{"formula": "PbFCl-type SrClF", "xc": "optB86b-vdW", "isotropic shear modulus [GPa]": 27.5, "tensile modulus (isotropic) [GPa]": 70.7, "Poisson's ratio of a randomly oriented polycrystal": 0.284, "elastic stiffness c11 [GPa]": 93.1, "elastic stiffness c12 [GPa]": 29.9, "elastic stiffness c13 [GPa]": 41.9, "experiment": "C11 93.8 GPa (ultrasonic and Brillouin scattering), C12 29.6 GPa (ultrasonic and Brillouin scattering)"}
{"formula": "hcp Cd", "sg": "P63/mmc", "xc": "HSEsol", "isotropic shear modulus [GPa]": 31.0, "tensile modulus (isotropic) [GPa]": 79.2, "Poisson's ratio of a randomly oriented polycrystal": 0.277, "elastic stiffness c11 [GPa]": 133, "elastic stiffness c12 [GPa]": 43.2, "elastic stiffness c13 [GPa]": 42.2, "experiment": "shear modulus 24.1 GPa, Young's modulus 49.9 GPa (A3), Poisson's ratio 0.3 (polycrystal, 295 K), C11 115.2 GPa (single crystal, 298 K, adiabatic), C12 39.72 GPa (single crystal, 300 K), C13 40.1 GPa (hcp, single crystal, 298 K)"}
{"formula": "Ti3SiC2 MAX phase", "xc": "AM05", "isotropic shear modulus [GPa]": 152, "tensile modulus (isotropic) [GPa]": 363, "Poisson's ratio of a randomly oriented polycrystal": 0.196, "elastic stiffness c11 [GPa]": 390, "elastic stiffness c12 [GPa]": 94.3, "elastic stiffness c13 [GPa]": 112, "experiment": "shear modulus 139 GPa, Young's modulus 340 GPa (298 K), Poisson's ratio 0.2 (polycrystal)"}
{"formula": "tetragonal Mn2BaP2", "sg": "I4/mmm", "xc": "DFT-r2SCAN", "isotropic shear modulus [GPa]": 36.4, "tensile modulus (isotropic) [GPa]": 89.6, "Poisson's ratio of a randomly oriented polycrystal": 0.232, "elastic stiffness c11 [GPa]": 128, "elastic stiffness c12 [GPa]": 14.9, "elastic stiffness c13 [GPa]": 31.3}
{"formula": "tiemannite (HgSe)", "xc": "B3LYP", "isotropic shear modulus [GPa]": 15.6, "tensile modulus (isotropic) [GPa]": 41.8, "Poisson's ratio of a randomly oriented polycrystal": 0.336, "elastic stiffness c11 [GPa]": 54.1, "elastic stiffness c12 [GPa]": 36.7, "elastic stiffness c13 [GPa]": 36.7, "experiment": "shear modulus 14.8 GPa (isotropic average of measured elastic constants), Poisson's ratio 0.361 (isotropic average of measured elastic constants), C11 69 GPa (0 K, 10 MHz ultrasonic pulse-echo), C12 44 GPa (cubic)"}
{"formula": "Ni", "sg": "Fm-3m", "xc": "rVV10", "isotropic shear modulus [GPa]": 93.6, "tensile modulus (isotropic) [GPa]": 243, "Poisson's ratio of a randomly oriented polycrystal": 0.297, "elastic stiffness c11 [GPa]": 277, "elastic stiffness c12 [GPa]": 161, "elastic stiffness c13 [GPa]": 161, "experiment": "shear modulus 80 GPa, Young's modulus 200 GPa (fcc, 298 K), Poisson's ratio 0.31 (polycrystal, 295 K), C11 244 GPa (fcc, single crystal), C12 150 GPa (fcc, single crystal, 300 K)"}
{"formula": "tetragonal Li2B4O7", "sg": "I41cd", "xc": "revPBE+D3", "isotropic shear modulus [GPa]": 43.2, "tensile modulus (isotropic) [GPa]": 96.3, "Poisson's ratio of a randomly oriented polycrystal": 0.114, "elastic stiffness c11 [GPa]": 130, "elastic stiffness c12 [GPa]": -5.2, "elastic stiffness c13 [GPa]": 25.3, "experiment": "C11 126.7 GPa (single crystal), C12 1.1 GPa, C13 30 GPa (single crystal)"}
{"formula": "orthorhombic CuSe3Br", "sg": "Pmna", "xc": "HSE06+D3", "isotropic shear modulus [GPa]": 17.2, "tensile modulus (isotropic) [GPa]": 43.0, "Poisson's ratio of a randomly oriented polycrystal": 0.251, "elastic stiffness c11 [GPa]": 78.9, "elastic stiffness c12 [GPa]": 14.8, "elastic stiffness c13 [GPa]": 26.0}
{"formula": "dhcp La", "xc": "vdW-DF-cx", "isotropic shear modulus [GPa]": 18.5, "tensile modulus (isotropic) [GPa]": 45.5, "Poisson's ratio of a randomly oriented polycrystal": 0.227, "elastic stiffness c11 [GPa]": 54.9, "elastic stiffness c12 [GPa]": 19.5, "elastic stiffness c13 [GPa]": 9.6, "experiment": "shear modulus 15.2 GPa (polycrystal, 298 K), Young's modulus 36.6 GPa (dhcp, 300 K), Poisson's ratio 0.28 (polycrystal, 295 K)"}
{"formula": "rock-salt TaC", "sg": "Fm-3m", "xc": "B3LYP", "isotropic shear modulus [GPa]": 222, "tensile modulus (isotropic) [GPa]": 543, "Poisson's ratio of a randomly oriented polycrystal": 0.225, "elastic stiffness c11 [GPa]": 688, "elastic stiffness c12 [GPa]": 149, "elastic stiffness c13 [GPa]": 149, "experiment": "shear modulus 216 GPa (room-temperature experiment of Brown et al. 1966), Young's modulus 560 GPa, Poisson's ratio 0.24 (face centered cubic), C11 550 GPa (B1, single crystal, neutron data), C12 150 GPa (B1, single crystal, neutron data)"}
{"formula": "cubic ZrB12", "sg": "Fm-3m", "xc": "revPBE", "isotropic shear modulus [GPa]": 201, "tensile modulus (isotropic) [GPa]": 466, "Poisson's ratio of a randomly oriented polycrystal": 0.158, "elastic stiffness c11 [GPa]": 424, "elastic stiffness c12 [GPa]": 129, "elastic stiffness c13 [GPa]": 129, "experiment": "C11 443 GPa (low-temperature measurement), C12 129 GPa (low-temperature measurement)"}
{"formula": "reedmergnerite (NaSi3BO8)", "xc": "r2SCAN+D3", "isotropic shear modulus [GPa]": 51.4, "tensile modulus (isotropic) [GPa]": 127, "Poisson's ratio of a randomly oriented polycrystal": 0.233, "elastic stiffness c11 [GPa]": 232, "elastic stiffness c12 [GPa]": 14.1, "elastic stiffness c13 [GPa]": 52.4}
{"formula": "cubanite (Fe2CuS3)", "xc": "DFT-PBE", "isotropic shear modulus [GPa]": 22.9, "tensile modulus (isotropic) [GPa]": 61.5, "Poisson's ratio of a randomly oriented polycrystal": 0.341, "elastic stiffness c11 [GPa]": 109, "elastic stiffness c12 [GPa]": 48.4, "elastic stiffness c13 [GPa]": 44.6}
{"formula": "cubic InLi", "sg": "Fd-3m", "xc": "DFT-r2SCAN", "isotropic shear modulus [GPa]": 20.1, "tensile modulus (isotropic) [GPa]": 51.2, "Poisson's ratio of a randomly oriented polycrystal": 0.271, "elastic stiffness c11 [GPa]": 47.4, "elastic stiffness c12 [GPa]": 32.3, "elastic stiffness c13 [GPa]": 32.3, "experiment": "C11 55.89 GPa (single crystal, 293 K, ultrasonic), C12 41.69 GPa (single crystal, 293 K, ultrasonic)"}
{"formula": "orthorhombic BaV2O6·H2O", "sg": "P212121", "xc": "HSE06+D3", "isotropic shear modulus [GPa]": 18.9, "tensile modulus (isotropic) [GPa]": 48.5, "Poisson's ratio of a randomly oriented polycrystal": 0.283, "elastic stiffness c11 [GPa]": 66.3, "elastic stiffness c12 [GPa]": 33.6, "elastic stiffness c13 [GPa]": 26.7}
{"formula": "inverse spinel NiFe2O4", "sg": "Imma", "xc": "DFT-PBE", "isotropic shear modulus [GPa]": 60.7, "tensile modulus (isotropic) [GPa]": 163, "Poisson's ratio of a randomly oriented polycrystal": 0.343, "experiment": "NiFe2O4 (Fd-3m): Young's modulus 180 GPa, Poisson's ratio 0.327 (polycrystal, 298 K); NiFe2O4 (trevorite, Fd-3m): shear modulus 71.3 GPa (ultrasonic)"}